compound  symmetry  measured  method  remark  enthalpy of formation [eV/atom]
HfS$_6$TaZr  Cm  -  optB88-vdW  doubtful: it includes the strain energy of another functional's geometry  -1.60
Cu$_2$Y  Imma  -  MACE-MPA-0 (machine-learned potential)  -  -0.27
ε-Ti2N  P42/mnm  formation enthalpy = -397.4 kJ/mol (handbook value quoted as experimental)  rVV10  -  -1.33
Cu2GaAlO4  Pnnm  -  PBE  doubtful: it includes the strain energy of another functional's geometry  -1.64
MoNb$_2$S$_8$Ti  Pm  -  LDA  doubtful: it includes the strain energy of another functional's geometry  -1.04
Ga2TeSSe  Cc  -  PBE+D2  doubtful: it includes the strain energy of another functional's geometry  -0.51
InAlGa2AsPSb2  Cm  -  SevenNet-l3i5 (machine-learned potential)  -  -0.25
LaOS  Cmce  -  BLYP+D3(BJ)  doubtful: it includes the strain energy of another functional's geometry  -3.07
δ-tungsten mononitride  P$\bar{6}$m2  formation enthalpy = -24.5 kJ/mol (δ, WC-type, 298 K)  r2SCAN  -  -0.16
Bi$_3$SbTe$_6$  Cm  -  rVV10  doubtful: it includes the strain energy of another functional's geometry  -0.17
Nb$_6$Sn$_6$Y  P6/mmm  -  SCAN  doubtful: it includes the strain energy of another functional's geometry  -0.42
CuGe$_2$Ir  Pnnm  -  PBEsol  -  -0.18
silver subfluoride (Ag2F)  P-3m1  formation enthalpy = -211 kJ/mol (298.15 K)  r2SCAN  -  -0.86
hexagonal vanadium disilicide  -  formation enthalpy = -30 kcal/mol (298 K)  LDA  doubtful: it includes the strain energy of another functional's geometry  -0.57
CoIr$_2$Si$_6$  Immm  -  LDA  doubtful: it includes the strain energy of another functional's geometry  -0.56
AlBeGaO$_4$  P2$_1$/m  -  LDA  -  -2.78